How well do first-principles methods describe B2 FeRh?

### Thermal expansion at 300 K
| source | value | notes |
|---|---|---|
| measured | 9.5 10⁻⁶/K | 295 K, measured value quoted from Ibarra and Algarabel |
| r2SCAN | 8.9 10⁻⁶/K | calculated |
| r2SCAN, quasi-harmonic to first order | 8.9 10⁻⁶/K | calculated |

### Volume
| source | value | notes |
|---|---|---|
| measured | 13.41 Å³/atom | diffraction |
| r2SCAN+rVV10 | 13.26 Å³/atom | calculated |
| TM | 13.21 Å³/atom | calculated |
| vdW-DF-cx | 13.22 Å³/atom | calculated |
| WC | 13.14 Å³/atom | calculated |
| SevenNet-0 (machine-learned potential) | 13.69 Å³/atom | calculated |
| the RPA on the volume (on r2SCAN's orbitals) | 13.54 Å³/atom | calculated |
| r2SCAN | 13.4 Å³/atom | calculated |
| AM05 | 12.98 Å³/atom | calculated |
| RPBE | 14.09 Å³/atom | calculated |
| PBEsol | 13.03 Å³/atom | calculated |
| LDA | 12.6 Å³/atom | calculated |
| SevenNet-l3i5 (machine-learned potential) | 13.74 Å³/atom | calculated |
| PET-OMat-S (machine-learned potential) | 13.54 Å³/atom | calculated |
| PBE | 13.58 Å³/atom | calculated |